compound  space group  case  method  remark  result  measured
PbSiAs2  R3m, no. 160  -  PBE+D3(BJ)  -  formation energy from the elements 0.16 eV/atom  -
BaSrTi2O6  Fm-3m, no. 225  -1.2% biaxial strain in the (110) plane  LDA  -  volume 11.7 Å3/atom  -
CSi7  Pm, no. 6  -4.5% uniaxial strain along [100]  GGA-PBEsol  -  electronic density of states near the Fermi level (within about 0.2 eV) 0.098 states/eV per atom  -
Mg3SiO5  R3m, no. 160  -  GGA-PBE  -  formation energy from the elements -2.62 eV/atom  -
InGa2AlSb4  Cm, no. 8  +0.5% uniaxial strain along [100]  GGA-PBE  -  computed band gap 0.00 eV  -
Li6Hf2O7  C2/c  +1.5% biaxial strain in the (001) plane  GGA-PBE  -  energy relative to the unstrained structure 3.400 meV per atom; avg. in-plane stress (+ = tension) 3.762 GPa  -
TaOTe  Cmmm, no. 65  on the lattice of TaOSe  LAK  -  electronic density of states near the Fermi level (within about 0.2 eV) 0.441 states/eV per atom  -
RuCoSi4  R-3m, no. 166  at 10 GPa  MACE-MPA-0 (machine-learned potential)  -  volume 13.3 Å3/atom  -
δ′-Ti2N  -  -  PET-OMat-S (machine-learned potential)  -  volume 12.8 Å3/atom  volume = 12.58 Å³/atom (diffraction)
MgZnO2  P3m1, no. 156  +3% uniaxial strain along [0001]  WC  -  computed band gap 1.65 eV  Mg0.5Zn0.5O (alloy): band gap = 4.5 eV (film, metastable solid solution)
K2PtCl4  P4/mmm, no. 123  -  HSE06  -  computed band gap 3.32 eV  -
SrHgPBr  Pmm2, no. 25  -1% uniaxial strain along [001]  GGA-PBE  -  unit cell dimension a 4.548 angstrom; unit cell dimension b 6.101 angstrom; unit-cell edge length c 4.560 angstrom; theoretical density 5.238 g/cm³; average nearest-neighbour interatomic distance 2.799 angstrom; shortest center-to-vertex distance in the Sr coordination polyhedron 3.083 angstrom  -
TiSi2O6  C2, no. 5  -0.8% uniaxial strain along [010]  PET-MAD-S 1.6 (machine-learned potential)  -  volume 14.3 Å3/atom  -
Mg2Zn2S3Se  P3m1  -  GGA-PBEsol  -  theoretical density 3.398 g/cm³; average nearest-neighbour interatomic distance 2.385 angstrom; unit cell dimension a 3.932 angstrom; unit-cell edge length c 12.94 angstrom; ⟨d⟩ from the Mg site to its 4 NNs 2.454 angstrom  -
KMnI3  P6_3/mmc, no. 194  -  GGA-PBE  -  lowest q = 0 optical phonon frequency ν_opt (minus sign if imaginary) -27.91 1/cm  -
TiGe2O6  C2  +3% uniaxial strain along [001], other dimensions held  optB88-vdW  -  computed band gap 4.05 eV  -
FeRu  P4/mmm, no. 123  -  GGA-PBE  doubtful  electronic density of states near the Fermi level (within about 0.2 eV) 1.425 states/eV per atom; average electron speed at the Fermi level 4.260 10⁵ m/s  -
AlGa5N6  Amm2, no. 38  at 1 GPa  rev-vdW-DF2  -  unit cell dimension a 5.904 angstrom; unit cell dimension b 3.204 angstrom; unit-cell edge length c 16.64 angstrom; theoretical density 4.849 g/cm³; average nearest-neighbour interatomic distance 1.845 angstrom; ⟨d⟩ from the Ga site to its 3 NNs 1.855 angstrom  -
CuZr  Cm, no. 8  -  GGA-PBEsol  -  formation energy from the elements -0.15 eV/atom  -
CdZnSn2Sb4  I-4, no. 82  -  GGA-PBE  -  volume 34.4 Å3/atom  -
LaYO3  P3m1, no. 156  -  GGA-PBEsol  -  computed minimum direct band gap 4.363 eV  -
NbV2O6  P-3m1, no. 164  -  MACE-MPA-0 (machine-learned potential)  -  lowest q = 0 optical phonon frequency ν_opt (minus sign if imaginary) 98.14 1/cm  -
TiSiC2  P3m1  -  PET-MAD-S 1.6 (machine-learned potential)  -  arithmetic mean of the Voigt and Reuss shear moduli 107.1 GPa; E_Hill 268.9 GPa; single-crystal elastic constant C11 359.6 GPa; single-crystal elastic constant C12 104.2 GPa; single-crystal elastic constant C13 80.93 GPa; single-crystal elastic constant C33 398.6 GPa  -
cubic perovskite CsSnI3  -  -0.8% uniaxial strain along [001]  HSE06  -  computed minimum direct band gap 0.754 eV  -